| compound | symmetry | case | observed | theory | atomic volume [Å^3/atom] |
|---|---|---|---|---|---|
| Mo7Ta | Im-3m, cubic | - | - | r2SCAN+SOC | 15.9 |
| AgGaSiSe4 | I-4 | - | - | WC | 24.5 |
| In2Pt | I4/mcm, tetragonal | - | In2Pt (Fm-3m): volume 21.48 Å³/atom (diffraction) | optB88-vdW | 21.5 |
| MgCa5 | P-62m, hexagonal | - | - | mBEEF | 40.5 |
| Zn2Pt3Mo | P4/mmm, tetragonal | - | - | PET-MAD-S 1.6 (machine-learned potential) | 14.5 |
| InZrSc2N | P4/mmm, tetragonal | - | - | MACE-MPA-0 (machine-learned potential) | 18.0 |
| Hg2BeSSe2 | P3m1 | - | - | HISS | 23.6 |
| CdCu2SiS4 | I-42m, tetragonal | - | CdCu2SiS4 (Pmn21): volume 19.24 Å³/atom (diffraction) | DFT (r2SCAN) | 19.1 |
| MoTa4Ti | C2/m, monoclinic | +1.5% uniaxial strain along [100] | - | DFT (PBEsol) | 17.1 |
| Zn3Pd2NiRh3Al3 | Imm2, orthorhombic | - | - | hybrid DFT (HSE06) | 13.3 |
| SnHfO4 | I-4m2, tetragonal | - | - | revTPSS | 14.1 |
| Zr3RuCd2 | P4/mmm | - | - | PET-OMat-S (machine-learned potential) | 20.5 |
| ZnO2 | Pa-3, cubic | - | - | DFT (r2SCAN) | 9.7 |
| ScLu3B8 | P6/mmm, hexagonal | +1% biaxial strain in the (11-20) plane | - | DFT (PBEsol) | 10.8 |
| WV | P21/m, monoclinic | - | - | DFT (LDA) | 14.0 |
| RhCaAs | P-6m2, hexagonal | - | - | DFT (r2SCAN) | 20.9 |
| KIF | I4/mmm, tetragonal | - | - | hybrid DFT (HSE06) | 28.6 |
| IrRh3Mg4 | R-3m, rhombohedral | - | - | PET-OMat-S (machine-learned potential) | 15.2 |
| Al4InPSb4 | I-4, tetragonal | - | - | optB86b-vdW | 28.5 |
| TiVCSi | P-3m1 | - | - | rVV10 | 12.3 |
| Ir2HfSc2 | P-3m1, trigonal | +0.75% uniaxial strain along [11-20] | - | BLYP | 20.6 |
| V2TiCN2 | P-3m1, trigonal | - | - | PET-OMAD-S (machine-learned potential) | 8.8 |
| Nowotny–Juza ZnLiAs | - | - | - | DFT (PBEsol) | 16.9 |
| SnIrCoTi | I-4m2, tetragonal | - | - | DFT (PBEsol) | 14.6 |
| Fe2MnGe | Fm-3m, cubic | - | - | SevenNet-l3i5 (machine-learned potential) | 11.6 |
| Ti3HfZr2O2 | Imm2, orthorhombic | - | - | DFT (r2SCAN) | 15.5 |
| Pb2SeTe | Pmm2, orthorhombic | +0.8% uniaxial strain along [010] | - | DFT (LDA) | 30.2 |
| Al4GaP5 | I-4m2, tetragonal | - | - | GFN1-xTB (tight binding) | 21.6 |
| In3Ru | P42/mnm, tetragonal | - | - | HISS | 22.0 |
| Ta2SiGe | Cmmm, orthorhombic | - | - | DFT (LDA) | 15.7 |
| IrCuHf2 | Fm-3m, cubic | - | - | DFT (PBEsol) | 16.8 |
| In2YBa | P4/mmm, tetragonal | - | - | DFT (PBEsol) | 30.4 |